First-principles data

compound, symmetry, case, lab value, theory, remark, result
Ba₂OTe, "R-3m, no. 166", (11-20)-plane biaxial strain: -0.75%, -, GGA-PBE, -, unit-cell parameter c 22.32 Å; ρ 5.584 g/cm3; ⟨dNN⟩ 2.997 Å; distance from tellurium to the closest atom in its first coordination shell 3.387 Å; d_max from Te to its first coordination shell 3.411 Å; out-of-plane strain ε⊥ for the (11-20) orientation 1.238 %
Y2GeSiO7, Cm, -, -, rSCAN, doubtful, reciprocal of the direction-averaged inverse hole effective mass 2.868 m_e
CuZr, Pm-3m, +3% biaxial strain in the (111) plane, -, rSCAN, -, electronic DOS in a window of about ±0.2 eV centered on the Fermi energy 1.449 states/eV per atom; average band velocity magnitude at EF 2.758 10⁵ m/s; largest local magnetic moment (spin contribution) 0.000 μ_B
CuZnSn₂O₆, "R3, no. 146", -, -, SevenNet-0 (machine-learned potential), -, lowest ω_opt(Γ) (< 0 if imaginary) 67.41 cm^-1
PdMg, "R-3m, no. 166", -, PdMg (Pm-3m): volume = 15.78 Å³/atom (diffraction), GGA-PBEsol, -, cell volume per atom 16.1 Å³/atom
BC8 carbon, -, -, "C (diamond, Fd-3m): smallest direct gap = 7.4 eV (300 K)", GW (G₀W₀@PBE), -, calculated Eg^dir 3.693 eV
RuNiGe₂, "Pmn2₁, no. 31", -, -, CHGNet 0.3.0 (machine-learned potential), -, cell volume per atom 14.5 Å³/atom
Sr₃Nb₂S₇, "C2/m, no. 12", -, -, GGA-PBEsol, -, unit cell dimension a 6.739 Å; b 6.736 Å; unit-cell parameter c 12.60 Å; ρ 4.058 g/cm3; ⟨dNN⟩ 2.560 Å; β angle of the conventional unit cell 105.5 degrees
MgCdCu4Si2Se8, Pm, +1% biaxial strain in the (001) plane, -, GGA-PBEsol, -, cell volume per atom 22.0 Å³/atom
Cu₂Co₃Ni₃, "P4mm, no. 99", -, -, GGA-PBE, -, cell volume per atom 11.2 Å³/atom
kappa-Co3AlC, Pm-3m, +4.5% shear strain between [110] and [001], -, GGA-PBEsol, -, energy difference ΔE with respect to the unstrained lattice 6.207 meV atom⁻¹; shearing stress (τ) 4.429 GPa
Ga₃N₂As, "P3m1, no. 156", (0001)-plane biaxial strain: -1%, -, GGA-PBEsol, -, electronic DOS in a window of about ±0.2 eV centered on the Fermi energy 0.174 states/eV per atom; energy difference ΔE with respect to the unstrained lattice 2.535 meV atom⁻¹; mean in-plane normal stress in the tension-positive convention -2.208 GPa